First-principles data

At the DFT-HSE06 level, a missing Sr atom (VSr) in SrLi₄P₂ (#166) shows a transition level above valence band (+2/0) of 0.27 eV.
According to DFT-r2SCAN, Pt₆Rh₅Cr (#71) has a field gradient's asymmetry (Cr) of 0.02.
According to r2SCAN with HSE06 band edges, Cr replacing Hf (CrHf) in hafnium titanate (#13) (under the most favorable growth conditions for the defect) (remark: further charges may be stable) has a formation energy with Fermi level in mid gap of 1.08 eV.
According to DFT-r2SCAN, SrSO4 (P6422) (at 300 K) has a median speed (heat carriers along the worst direction) of 2.2 km/s.
At the r2SCAN+rVV10 level, NpAuNaSe₃ (#63) shows a field gradient Vzz (Au) of -10.3 ×10²¹ V/m² and a field gradient's asymmetry (Au) of 0.33.
According to r2SCAN with HSE06's shift, amorphous Sb₃₆Se₆₄ has a calculated Tauc gap of 1.489 eV and a refractive index at 1550 nm of 3.067.
At the r2SCAN+rVV10 and r2SCAN level, InYS₃ (#40) shows an electron polaron mass of 0.96 m_e.
According to r2SCAN+rVV10, Ge2TeSe (Pm) has a rms displacement along one axis at 298 K (Ge) of 0.119 Å, a rms displacement along one axis at 298 K (Te) of 0.100 Å and a rms displacement along one axis at 298 K (Se) of 0.119 Å.
According to DFT-r2SCAN, CdCe₂O₂Se₂ (#137) has a net moment of 0.29 μB/atom.
According to DFT-r2SCAN, Pt₂CoSc₄ (#166) has a field gradient Vzz (Pt) of -1.82 ×10²¹ V/m² and a field gradient's asymmetry (Pt) of 0.12.
According to DFT-r2SCAN, Cd2OS (Cm) has a hole polaron mass of 1.2 m_e.
According to HSE06 + SOC, In0.25Al0.4375Ga0.3125N/In0.125Al0.3125Ga0.5625N on GaN(10−10) has an electron barrier from the first layer into the second of 0.214 eV and a calculated first layer's gap of 3.100 eV.
According to r2SCAN with HSE06 band edges, W replacing Ta (WTa) in lithiowodginite (Ta₃LiO₈) (8f site at (0.24, 0.09, 0.75)) has a zero phonon line (hole capture at charge 0) of 4.17 eV, a relaxation energy (hole capture at charge 0) of 1.05 eV, a mean phonon energy (hole capture at charge 0) of 83 meV, a lower bound on the Huang Rhys factor (hole capture at charge 0) of 12.7, a classical barrier to nonradiative capture (hole capture at charge 0) of 2.32 eV and an emission peak if radiative (hole capture at charge 0) of 3.12 eV.
According to G0W0@HSE06, tantalum nickel sulfide (#63) (using the HSE06-relaxed structure) has a calculated band gap of 0.60 eV. Experiment gives Ta2NiS5 (Cmcm) a band gap of 0.3 eV (single crystal, 15 K, electronic Raman scattering).
According to r2SCAN+U shifted to the HSE06 gap, Fe₂CdAsO₄ (#15) has a refractive index at 589 nm of 2.02.
At the r2SCAN shifted to the HSE06 gap level, PtAuSbO6 (C2/c) shows a refractive index at long wavelengths of 2.74, an electronic permittivity of 7.54, a refractive index at 589 nm of 3.40, a birefringence at long wavelengths of 0.431, a birefringence at 589 nm of 1.053 and an onset of direct absorption at 1 per μm of 1.43 eV.
According to r2SCAN+rVV10, InHgS (#12) has a field gradient Vzz (Hg) of -5.42 ×10²¹ V/m², a field gradient's asymmetry (Hg) of 0.15, a quadrupole coupling size (Hg) of 50.7 MHz and a highest NQR line (Hg) of 25.4 MHz.
At the r2SCAN+rVV10 level, the Sb(0001)–Si-terminated FeSi-type CoSi(111) interface shows a work of adhesion (at most twice the metal's surface energy) of 0.43 J/m².
At the DFT-r2SCAN level, Ba₂Sc₂B₄O₁₁ (#15) (temperature: 300 K) shows a frequency below which heat is carried (90%) of 271 cm-1.
According to DFT-r2SCAN, Yb3Ge5 on InGaP2(001) has an interface energy of -0.02 J/m².
At the r2SCAN + SOC level, Bi₄Ca₃Ba₂ (#14) (remark: The undoped crystal's own electrons and holes change the coefficient by 10 μV/K or more up to 10¹⁸ per cm³ at 300 K, up to 10¹⁹ at 600 K and up to 10²⁰ at 900 K, and the second set's often at heavier doping and lower temperature too. Those values hang on the gap, and on giving electrons and holes the same relaxation time. r2SCAN usually makes a gap too narrow. HSE06 gives these bands a gap of 0.31 eV) shows a undoped Seebeck coefficient (third, 300 K) of -2 μV/K.
According to DFT-r2SCAN, Ir-193 Mossbauer data on In₁₂Ir₆Ba (#166) has a quadrupole splitting (Ir) of 0.71 mm/s, a field gradient Vzz (Ir) of 4.24 ×10²¹ V/m² and a field gradient's asymmetry (Ir) of 0.72.
At the DFT-r2SCAN level, AuRh₂Y (#123) shows a field gradient Vzz (Au) of -14.7 ×10²¹ V/m² and a field gradient's asymmetry (Au) of 0.00.
According to DFT-r2SCAN, Ir4PdAl5 (P4/mmm) has a colour CIELAB (a*) of 3.
According to revTPSS, DyNiSb (F-43m) has an energy of formation of -0.92 eV/atom.
At the DFT-r2SCAN level, SnAuLi (#194) shows a width of hyperbolic range of 0.00 eV.
According to r2SCAN with HSE06 band edges, Mn replacing Zn (MnZn) in silver zinc phosphate (#14) (under the most favorable growth conditions for the defect) (remark: further charges may be stable) has a formation energy with Fermi level at valence band top (charge +1) of -0.35 eV and a formation energy with Fermi level at valence band top (charge 0) of 0.60 eV.
At the DFT-r2SCAN level, Zn₃PtY₄ (#123) shows a field gradient Vzz (Pt) of -6.63 ×10²¹ V/m² and a field gradient's asymmetry (Pt) of 0.00.
At the DFT-r2SCAN level, PdAu2Sn6 (C2/m) shows a quadrupole coupling size (Au) of 62.8 MHz and a highest NQR line (Au) of 31.5 MHz.
According to DFT-r2SCAN, Ga₃Pt₁₂Mo (#123) has a field gradient Vzz (Mo) of 0.37 ×10²¹ V/m², a field gradient's asymmetry (Mo) of 0.00, a quadrupole coupling size (Mo) of 0.197 MHz and a highest NQR line (Mo) of 0.059 MHz.
At the r2SCAN with HSE06 band edges level, a native Ba interstitial (Baᵢ) in SrBa₃O₄ (#65) (under the most favorable growth conditions for the defect) (remark: further charges may be stable) shows a formation energy with Fermi level in mid gap of 0.74 eV.
According to DFT-r2SCAN, IrSrSi (#198) has a field gradient Vzz (Ir) of 25.9 ×10²¹ V/m² and a field gradient's asymmetry (Ir) of 0.00.